| formula | symmetry | system | method | remark | result | observed |
|---|---|---|---|---|---|---|
| MgTiCu4 | F-43m, No. 216 | - | PET-OMAD-S (machine-learned potential) | - | softest optical mode frequency at q = 0 (negative if unstable) 91.31 cm⁻¹ | - |
| HfNiCuAl | P-3m1 | - | PBEsol | - | average volume per atom 14 Å³ per atom | - |
| Ti2Al3Pt3 | R-3m | - | AM05 | doubtful: the average over energy may be far from the value at the Fermi level itself, and can even change the other way | density of electronic states g(E) within roughly 0.4 eV on either side of the Fermi level 0.646 states/eV per atom | - |
| Pb2ZnF6 | I4/mmm, No. 139 | - | LDA | - | formation energy from the elements -2.5 eV/atom | - |
| La2PdAs2 | P63/mmc | +3% biaxial strain in the (0001) plane | PBEsol | - | average volume per atom 25 Å³ per atom | - |
| LaAuAl | P-6m2, No. 187 | - | optB88-vdW | - | bulk elastic modulus 71 GPa | - |
| Na2ZnBr4 | Cmmm, No. 65 | +2% biaxial strain in the (001) plane | PET-MAD-S 1.6 (machine-learned potential) | - | average volume per atom 29 Å³ per atom | unstrained Na2ZnBr4 (Pnma): volume 29.81 Å³/atom (diffraction) |
| Ca2CdAuZn4 | Pm, No. 6 | - | rMS-RPBEl | doubtful: it includes the strain energy of another functional's geometry | formation energy from the elements -0.3 eV/atom | - |
| C8H18N2O4 | C2/m | - | HSE12 | - | calculated lowest direct band-gap energy E_dir 7.452 eV | - |
| Ge3Si | P21/m, No. 11 | -1% biaxial strain in the (001) plane | HSE06 | - | calculated lowest direct band-gap energy E_dir 0.491 eV | - |
| Ir2PdSi2 | P4/mbm | - | PET-OMat-S (machine-learned potential) | - | formation energy from the elements -0.6 eV/atom | - |
| NbPt2 | Fd-3m, No. 227 | - | HSE06 | without LO-TO splitting | ω_max(Γ) 306 cm⁻¹ | - |
| NbMoWReSe8 | Pmm2, No. 25 | +1.5% biaxial strain in the (010) plane, other dimensions held | r2SCAN+D3(BJ) | - | density of electronic states g(E) within roughly 0.4 eV on either side of the Fermi level 0.389 states/eV per atom; strain energy Es 5.849 meV atom⁻¹; ⟨σ∥⟩ (tension positive) 3.014 GPa | - |
| ZnHgGe2P3As | P1, No. 1 | - | BEEF-vdW | - | calculated lowest direct band-gap energy E_dir 0.561 eV | - |
| RaPdCl6 | R-3m | - | BEEF-vdW | - | orientationally averaged effective hole mass (harmonic average) 2.014 mₑ; arithmetic mean of the Voigt and Reuss shear moduli 7.41 GPa; modulus of elasticity (Hill average) 19.37 GPa; C11 18.61 GPa; C12 10.74 GPa | - |
| NaScAs2O7 | C2, No. 5 | - | HSE06 | - | calculated electronic band gap 5.8 eV | - |
| K2NiF4-type potassium tetrafluoromanganate(II) | - | - | SevenNet-0 (machine-learned potential) | - | C44 9.20 GPa; Poisson's ratio νH in the Hill approximation 0.317; longitudinal acoustic velocity (polycrystalline average) 4.433 km s⁻¹; aggregate shear-wave velocity VS 2.295 km s⁻¹; Debye temperature ΘD from the average sound velocity 295.5 K | - |
| LuGaB2O6 | R-3, No. 148 | - | r²SCAN | - | mass per unit volume 6.068 g/cc; average nearest-neighbour interatomic distance 1.527 Å; a 4.739 Å; cell length c 15.29 Å; mean distance d_avg of the 6 nearest atoms from the Lu site 2.247 Å | - |
| AgBC4PN3 | R3m | -2.4% uniaxial strain along [11-20] | PBEsol | doubtful | orientationally averaged effective hole mass (harmonic average) 2.064 mₑ | - |
| zinc titanium nitride | I41/amd, No. 141 | - | LDA | - | density of electronic states g(E) within roughly 0.2 eV on either side of the Fermi level 0.083 states/eV per atom | - |
| TlVF8 | Amm2, No. 38 | - | rSCAN | - | calculated electronic band gap 2.1 eV | - |
| YFe2CoC | P4/mmm, No. 123 | - | PBEsol | without LO-TO splitting | ω_max(Γ) 553 cm⁻¹ | - |
| Sc8AlInBi2N4 | Imm2 | +3% biaxial strain in the (001) plane, other dimensions held | HSE06 | - | density of electronic states g(E) within roughly 0.4 eV on either side of the Fermi level 0.412 states/eV per atom | - |
| MgCdHg4S6 | Cm | -0.8% uniaxial strain along [100] | r²SCAN | - | orientationally averaged effective hole mass (harmonic average) 0.290 mₑ; strain energy Es 0.248 meV atom⁻¹; uniaxial stress (tension positive) -0.355 GPa | - |